{"formula": "Mg2GeSiO6", "sg": "R3", "xc": "HSE06@PBE", "calculated band gap [eV]": 6.2}
{"formula": "BaAl2TiO6", "sg": "I-42m", "xc": "r2SCAN", "calculated band gap [eV]": 1.7}
{"formula": "AlBNAs", "sg": "P-6m2", "xc": "LDA", "calculated band gap [eV]": 0.6}
{"formula": "lithium niobium bismuth oxide Li2NbBiO6", "sg": "R3", "case": "-1.6% [1-100] uniaxial strain", "xc": "HSE06@PBE", "calculated band gap [eV]": 2.9}
{"formula": "GeNb3C3Sn", "sg": "Pmm2", "case": "on the lattice of GePb3C3Sn", "xc": "r2SCAN", "calculated band gap [eV]": 0.0}
{"formula": "B1 lithium chloride", "case": "+2% [111] uniaxial strain", "xc": "HSE06", "calculated band gap [eV]": 7.5, "experiment": "unstrained LiCl (Fm-3m): band gap 9.4 eV"}
{"formula": "Rb2SnBrClI4", "sg": "I4mm", "case": "on the lattice of Cs2SnBrClI4", "xc": "PBEsol", "calculated band gap [eV]": 0.2}
{"formula": "Ti5CN4", "sg": "I4/m", "case": "at the lattice parameters of Hf5CN4", "xc": "PBE", "calculated band gap [eV]": 0.0}
{"formula": "ordered Mg0.75Zn0.25Te", "sg": "Cmmm", "case": "-1.5% [001] uniaxial strain", "xc": "r2SCAN", "remark": "doubtful", "calculated band gap [eV]": 0.5}
{"formula": "GeBi2S4", "sg": "I-4m2", "xc": "AM05", "calculated band gap [eV]": 0.0}
{"formula": "zirconium tungsten oxide ZrWO5", "sg": "Pm", "case": "under biaxial strain of -1% in the (001) plane", "xc": "PBE0@PBE", "calculated band gap [eV]": 3.1}
{"formula": "Ni-Cu-Al compound Ni2Cu3Al", "sg": "Pm", "case": "under biaxial strain of -1.2% in the (001) plane", "xc": "LDA", "calculated band gap [eV]": 0.0}